## KBC4N4 (I41/a), neutral C vacancy, 40-atom cell, from the pure elements
PET-OMat-S (machine-learned potential) results
formation energy E_f: 3.1 eV

## Pb4SSeTe2 (Cm), (010) surface, 6.6 Å film
HSE06 hybrid DFT results
theoretical Eg: 0.9 eV

## TiPdSi (Pnma), Mo substituting for Ti, 25% Mo
HSE06 hybrid DFT results
theoretical E_gap (HOMO-LUMO): 0.000 eV

## Al2 Mo1 Ti1 (Imm2), (010) facet, thickness t = 8.4 Å
r2SCAN meta-GGA results
vacuum work function: 4.3 eV

## TiTe2 (R-3m), sheet, 2 layers
rVV10 results
vacuum work function: 5.0 eV
experimental value: TiTe2 (1T-CdI2 type, P-3m1): work function = 5.5 eV ((001) face, very-low-energy electron diffraction)

## ordered PtSe1.5Te0.5 (P1)
rVV10 results
DOS near EF (about ±0.4 eV): 0.341 states/eV per atom

## KTlCdSnTe4 (I222), (001) surface, 12.7 Å film
optB88-vdW results
remark: doubtful: it includes the strain energy of another functional's geometry
surface energy per unit area: 0.3 J/m2

## Ni1 O4 V1 (C2/c), (110) facet, thickness t = 4.5 Å
HSE06 hybrid DFT results
net magnetic moment μ: 0.2 μB/atom

## Al2 Pd1 Ti3 (Cmmm), (100) facet, thickness t = 3.8 Å
HLE17 results
DOS near EF (about ±0.2 eV): 2.031 states/eV per atom

## Ge2 Ta3 (P4/mbm), (100) facet, thickness t = 10.2 Å
r2SCAN+SOC results
DOS near EF (about ±0.2 eV): 0.467 states/eV per atom

## Fe1 Ga1 U1 (P-62m)
DFT-LDA results
remark: doubtful
enthalpy of formation: -0.2 eV atom⁻¹

## Hf4 Mg1 N5 (I4/m), (001) facet, thickness t = 8.9 Å
DFT (PBEsol) results
vacuum work function: 2.0 eV